Calculated properties

- MgZnSe₂ (space group R-3m): GGA-PBE (remark: doubtful: it includes the strain energy of another functional's geometry) formation energy -0.79 eV per atom
- layered LiRhO₂, (0001)-plane biaxial strain: -2%: GGA-PBEsol transverse speed of sound in a polycrystal 2.852 km/s, elastic Debye temperature 455.7 K
- α-Ta₂C: r²SCAN+rVV10 computed band gap 0.00 eV; vs measured: band gap = 0 eV (a metal, no gap)
- half-Heusler ZrCoSb: r²SCAN hole mass (harmonic mean over directions) 1.195 m_e
- MgZnO₂ (space group P3m1), uniaxial [0001] strain of +4.5%, laterally clamped: PBEsol+D3 energy relative to the unstrained cell 11.18 meV/atom, uniaxial stress, positive in tension 6.753 GPa
- Ru₂Cu (space group P-3m1), at the lattice parameters of Ru₂Ir: r²SCAN+rVV10 density of states within about 0.2 eV of the Fermi level 1.138 states/eV per atom, mean Fermi velocity 3.979 10⁵ m/s
- calcite-type AlBO3 (space group R-3c): GGA-PBEsol volume 7.9 Å³ per atom; vs measured: volume = 7.91 Å³/atom (diffraction)
- B2PSb (space group R3m), +1% biaxial strain in the (0001) plane: PBEsol on HSE06 bands + SOC electron mobility at 300 K (mean over directions) 491.7 cm²/(V s), electron mobility at 300 K (in the strained plane, on average) 510.1 cm²/(V s), electron mobility at 300 K (normal to the strained plane) 455.1 cm²/(V s)
- Li₃Ga₂ (space group R-3m): GGA-PBEsol density 3.634 g/cm³, mean distance to the nearest neighbour 2.637 Å, lattice constant a 4.306 Å, lattice constant c 13.68 Å, mean distance from the Ga site to its 14 nearest neighbours 2.841 Å; vs measured: a = 4.367, c = 13.896 Å (Al2Li3 type)
- α-cristobalite GeO₂ (space group P4₁2₁2): GGA-PBEsol density 3.899 g/cm³, mean distance to the nearest neighbour 1.753 Å, lattice constant a 4.981 Å, mean distance from the Ge site to its 4 nearest neighbours 1.754 Å; vs measured: a = 4.99, c = 7.06 Å (α-cristobalite type); GeO2 (phase not stated): density = 4.228 g/cm³ (298 K)
- Ti₃NbCN₃ (space group P4mm): GFN1-xTB (tight binding) volume 8.8 Å³ per atom
- BeZnSe₂ (space group R3m): GGA-PBEsol lowest optical phonon at the zone centre (negative if imaginary) 72.22 cm⁻¹, mean lattice thermal conductivity at 300 K 22.61 W/(m K), lattice thermal conductivity across the c axis at 300 K 24.40 W/(m K), lattice thermal conductivity along the c axis at 300 K 19.01 W/(m K), mean lattice thermal conductivity at 300 K with a single isotope of each element 25.00 W/(m K)
- CaYGeH (space group P-6m2): DFT-LDA (remark: without LO-TO splitting) highest zone-center phonon 1283 cm⁻¹
- MgGeN₂ (space group P3m1): r²SCAN electron effective mass 0.16 electron masses
- TiCd (space group P4/nmm): r²SCAN volume 18.7 Å³ per atom; vs measured: volume = 18.88 Å³/atom (diffraction)
- ZrV₂C₃ (space group I4/mmm): PET-OMat-S (machine-learned potential) elastic constant C44 135.9 GPa, Poisson's ratio (Hill average) 0.234, longitudinal speed of sound in a polycrystal 8.605 km/s, transverse speed of sound in a polycrystal 5.071 km/s, elastic Debye temperature 764.2 K
- SrGaGeH (space group P3m1), under biaxial strain of +1.5% in the (0001) plane, other dimensions fixed: PET-OMAD-S+D3(BJ) (machine-learned potential) energy relative to the unstrained cell 4.131 meV/atom, mean in-plane stress, positive in tension 2.411 GPa
- ScGaN₂ (space group P3m1), (0001)-plane biaxial strain: +1.5%: GGA-PBEsol bulk modulus 144 GPa
- HgBeS₂ (space group R3m): GLLB-SC electron effective mass 0.19 electron masses
- ScAlN₂ (space group P3m1), (0001)-plane biaxial strain: +1.6%: PBEsol on HSE06 bands + SOC electron mobility at 300 K (mean over directions) 292.2 cm²/(V s), electron mobility at 300 K (in the strained plane, on average) 366.6 cm²/(V s), electron mobility at 300 K (normal to the strained plane) 143.3 cm²/(V s), hole mobility at 300 K (mean over directions) 11.44 cm²/(V s), hole mobility at 300 K (in the strained plane, on average) 3.911 cm²/(V s), hole mobility at 300 K (normal to the strained plane) 26.50 cm²/(V s)
- β-SrCN₂ (space group R-3m), (0001)-plane biaxial strain: -0.8%: GGA-PBEsol lattice constant a 3.914 Å, lattice constant c 15.15 Å, density 3.164 g/cm³, mean distance to the nearest neighbour 1.578 Å, shortest distance from Sr to its first shell of neighbours 2.601 Å, longest distance from Sr to its first shell of neighbours 2.601 Å; vs measured: unstrained SrCN2 (R-3m): a = 3.973, c = 15.028 Å (293 K, diffraction)
- Pd₂Si (space group Fm-3m): r²SCAN volume 15.3 Å³ per atom; vs measured: Pd2Si (P-62m): volume = 13.94 Å³/atom (diffraction)
- ZrPtGe (space group F-43m): GGA-PBEsol formation energy -1.03 eV per atom
- fluorite-type PtSn₂, +1.5% strain applied along the [111] axis: MACE-MPA-0 (machine-learned potential) energy relative to the unstrained cell 0.879 meV/atom, uniaxial stress, positive in tension 0.834 GPa